Calculated properties

We ran HSE06@PBE on SrPbF4 [R-3m] (+2% biaxial strain in the (0001) plane, other dimensions held) and found that its calculated direct band gap is 6.349 eV. We ran PBE0 on SSb4Te5 [Pm] (+1.5% strain applied along the [001] axis) and found that its calculated direct band gap is 1.113 eV. When SiGe [P21/m] (+1.2% biaxial strain in the (001) plane) is calculated with B3LYP, the calculated direct band gap is 1.883 eV. When PbPd2Y2 [P4/mbm] (at the lattice parameters of Lu2Pd2Pb) is calculated with PBEsol, the nearest-neighbor distance averaged over all atoms is 2.818 Å and the ⟨d⟩ from the Y site to its 6 NNs is 2.884 Å. We ran PBEsol on CuPt-ordered GaInSb2 (P = 4 GPa) and found that its lowest zone-center optical phonon frequency (negative if imaginary) is 24.94 cm^-1. When MgCdZn2O4 [Amm2] (+1.6% uniaxial strain along [010], other dimensions held) is calculated with PBEsol, the calculated band gap is 0.6 eV. When K5AgSe3 [P-62m] (+1.5% biaxial strain in the (0001) plane, other dimensions held) is calculated with PBEsol, the ΔE vs. the undeformed cell is 2.353 meV atom⁻¹ and the average in-plane stress (tensile positive) is 0.703 GPa. When ReO3-type O3W (-1% strain applied along the [001] axis) is calculated with PBE, the cell volume per atom is 14 Å³ per atom. In experiments on unstrained O3W (P21/c), the volume is 13.22 Å³/atom (diffraction). When Ge2Si2Ti3W [Pm] is calculated with vdW-DF-cx (remark: doubtful: it includes the strain energy of another functional's geometry), the heat of formation is -0.4 eV/atom. We ran PET-OMat-S (machine-learned potential) on As2Nb3P2Ta [Cm] and found that its G_Hill is 97.45 GPa and its Hill-averaged Young's modulus is 246.9 GPa. When CuZnS2 [C2/m] is calculated with WC, the heat of formation is -0.3 eV/atom. When rock-salt INa (uniaxially strained by -4.5% along [111], zero transverse strain) is calculated with PBE, the calculated direct band gap is 3.720 eV. In experiments on unstrained INa (Fm-3m), the band gap is 5.9 eV (300 K, Tl-activated scintillator). When cubic SrTiO3 [Pm-3m] is calculated with PBE, the lowest zone-center optical phonon frequency (negative if imaginary) is -135.2 cm^-1, the relative permittivity ε_r (electronic contribution, averaged over directions) is 6.279, the polarization-averaged long-wavelength refractive index is 2.506 and the linear birefringence (e-ray index minus o-ray index) is 0.000. As measured, SrTiO3 (Pm-3m) has an electronic permittivity of 5.1 (cubic perovskite, single crystal, ellipsometry) and a refractive index of 2.38 (cubic perovskite, single crystal, n0). As measured, SrTiO3 (phase not stated) has a size of the birefringence of 0.001 (single crystal, 99% 18O-substituted, ferroelectric, approximate low-temperature maximum, zero field, rotating analyzer). When MoS2TaTe2 [P-6m2] is calculated with r2SCAN+D3(BJ), the cell volume per atom is 22 Å³ per atom. When Cs2SrMn2F8 [R-3m] is calculated with PBE+U, the heat of formation is -3.1 eV/atom. When ilmenite-type MnNiO3 [R-3] is calculated with PBE, the cell volume per atom is 9 Å³ per atom. We ran r2SCAN on a 2D sheet of S4SnTi and found that its valence band maximum below the vacuum level is 6.7 eV. When FePd [R-3m] is calculated with PBEsol (remark: not the ground state), the cell volume per atom is 13 Å³ per atom. When CaLiP [P-62m] ((0001) biaxial strain, ε = +1%) is calculated with PBEsol, the cell volume per atom is 19 Å³ per atom. We ran AM05 on BiGaS3 [P21/m] and found that its calculated direct band gap is 1.574 eV. When NbSi4W [P21/m] ((001) biaxial strain, ε = +2.4%) is calculated with PBEsol, the cell volume per atom is 14 Å³ per atom. When GeO4Si [C2] (-1.5% strain applied along the [100] axis) is calculated with PET-MAD-S 1.6 (machine-learned potential), the ΔE vs. the undeformed cell is 0.669 meV atom⁻¹ and the applied uniaxial stress (σ > 0 for tension) is -0.907 GPa. We ran PBEsol on Ga3InMg2O8 [R-3m] (remark: doubtful) and found that its harmonic mean of the directional hole effective masses is 1.506 m₀. When PdNiGe2 [Pmn21] is calculated with PBEsol (remark: doubtful: it includes the strain energy of another functional's geometry), the heat of formation is -0.4 eV/atom.